First-principles data

r2SCAN+rVV10 gives the (001) surface of LiO in Pnma (12.3 Å film) an ionization potential (IP) of 4.15 eV.
r2SCAN-L predicts that Fe8V in I4/mmm, tetragonal (remark: doubtful) has a magnetic moment per atom of 1.88 μ_B/atom.
HSEsol gives Ag2CdGeSeTe3 in Cm a calculated Eg^dir of 0.471 eV.
r2SCAN+D3(BJ) gives TiKS2 (11-20) in R3m, rhombohedral (5.3 Å slab) a surface formation energy of 0.55 J/m2.
r²SCAN gives a substitutional selenium impurity at the antimony site (SeSb) (site 2 of 2) in Y6As2Sb3Bi in P-1, triclinic (1 out of 12) a density of states within about 0.4 eV of the Fermi energy of 0.130 states/eV per atom.
HISS predicts that CoNiCu5 in C2/c has a density of states within about 0.4 eV of the Fermi energy of 0.213 states/eV per atom, a spin polarization ratio near the Fermi energy of -8.05 % and a largest atomic spin magnetic moment of 1.937 μB.
Measurements on CuCaSb (P63/mmc) find a volume of 23.29 Å³/atom (diffraction). r2SCAN+SOC predicts that CuCaSb in P63/mmc, hexagonal has a V/N of 23.3 Å³/atom.
HSE06 predicts that a neutral C vacancy (site 3 of 3) in HfTi4C5 in R-3m (40-atom cell, from the pure elements) (remark: doubtful: it includes the strain energy of another functional's geometry) has a formation enthalpy of 0.98 eV.
r²SCAN gives CuCo2Sc4 (0001) in R-3m, rhombohedral (21.1 Å slab) an E_vac − EF of 2.80 eV.
r²SCAN predicts that Zn3Ni4Mn2 (001) in C2/m, monoclinic (7.4 Å slab) has a density of states within about 0.2 eV of the Fermi energy of 0.570 states/eV per atom, a spin polarization ratio near the Fermi energy of -20.98 % and a largest atomic spin magnetic moment of 3.677 μB.
HSEsol predicts that W2ZrO8 in C2/m, monoclinic has a median optical excitation energy of 8.256 eV.
r²SCAN gives a thin film exposing the (110) face of Pt3Fe2V (approximately 8 Å in thickness, {110}-oriented in the parent tetragonal frame, cobalt in place of the outermost iron) (remark: doubtful) a magnetic moment per atom of 1.04 μ_B/atom.
PBEsol+DMFT gives Pt2MnSe6 in C2/m, monoclinic a highest long-lived on-site d-electron moment in the paramagnetic (PM) phase of 3.421 μB and a maximum equal-time d-shell moment of 3.626 μB.
CHGNet 0.3.0 (machine-learned potential) predicts that MoCo4 in C2/m has a single-crystal elastic constant C44 of 116.2 GPa, a Poisson's ratio (Voigt–Reuss–Hill average) of 0.347, a polycrystalline longitudinal elastic wave velocity vl of 5.755 km/s, an isotropic aggregate VS of 2.783 km/s and an elastic Debye temperature θD of 412.9 K.
PBEsol gives Zr substituting for Al (13-fold site) in Fe3Al2Si3 in P-1 (1 in 8) a M_tot per cell of 0.939 μB and a largest atomic spin magnetic moment of 0.181 μB.
HSE06 gives Zn substituting for Ta in D022 TaAl3 in I4/mmm (1 in 9) a substitutional energy of 2.65 eV.
HSE06 predicts that B4NP2As (010) in Cm, monoclinic (7.6 Å slab) has a calculated energy gap of 1.76 eV.
rVV10 gives a substitutional gold impurity at the selenium site (AuSe) (site 1 of 3) in HfSe3 in P21/m, monoclinic (1 out of 24) a density of states within about 0.4 eV of the Fermi energy of 0.192 states/eV per atom.
SevenNet-0+D3(BJ) (machine-learned potential) gives a substitutional germanium impurity at the zinc site (GeZn) in ZnTe in P6422, hexagonal (1 out of 12) (remark: doubtful) a substitutional energy of 0.44 eV.
SevenNet-0 (machine-learned potential) gives a substitutional manganese impurity at the nickel site (MnNi) (4-fold site) in Ni3S4 in I41/amd, tetragonal (1 out of 12) a substitutional energy of -0.18 eV.
MGGAC gives AlIn4P5 (100) in I-4m2, tetragonal (8.2 Å slab) an electron affinity (EA) of 4.01 eV.
MACE-MPA-0 (machine-learned potential) predicts that a neutral vacancy on the lanthanum sublattice (VLa) in a sheet of LaH2Cl (72-atom cell, μi = μi(pure element)) has a formation enthalpy of 6.49 eV.
HSE06 predicts that the (100) surface of AgCu2PSe4 in I-42m (5.7 Å film) has an ionization potential (IP) of 5.91 eV.
PBEsol gives In3Se4 in P-43m a bulk modulus B0 of 25 GPa.
HSE12s predicts that Cu2CaGeSe4 (100) in I-42m, tetragonal (12.2 Å slab) has a calculated Eg^dir of 2.036 eV.
HSE06 predicts that a neutral vacancy on the tin sublattice (VSn) in PtSnZrS6 in Cm, monoclinic (36-atom cell, μi = μi(pure element)) (remark: doubtful: it includes the strain energy of another functional's geometry) has a formation enthalpy of 3.88 eV.
LDA predicts that Bi2AlGa (110) in I-42d, tetragonal (9.0 Å slab) has an ionization potential (IP) of 4.25 eV.
HISS gives a substitutional phosphorus impurity at the carbon site (PC) (site 1 of 2) in AlNb4C3 MAX phase (x_P = 16.7%) a density of states within about 0.4 eV of the Fermi energy of 0.318 states/eV per atom.
mBEEF gives the (110) surface of V5Cr4 in I4/mmm (18.4 Å film) (remark: doubtful: it includes the strain energy of another functional's geometry) a surface formation energy of 2.91 J/m2.
HSE06 gives a substitutional cadmium impurity at the gallium site (CdGa) (5-fold site) in Ga3PtBa in C2/c, monoclinic (1 out of 18) a density of states within about 0.4 eV of the Fermi energy of 0.368 states/eV per atom.
rev-vdW-DF2 gives Pb2NaLiBr4Cl2 in P1, triclinic (remark: doubtful: it includes the strain energy of another functional's geometry) a formation energy referenced to the R3 phases of LiNaPb2Cl6 and LiNaPb2Br6 of 6.080 meV atom⁻¹.
rMS-RPBEl predicts that a neutral vacancy on the sulfur sublattice (VS) (next to 2 In and 2 Sc) in In2ScS4 in Imma, orthorhombic (28 atoms per supercell) has a density of states within about 0.4 eV of the Fermi energy of 0.301 states/eV per atom.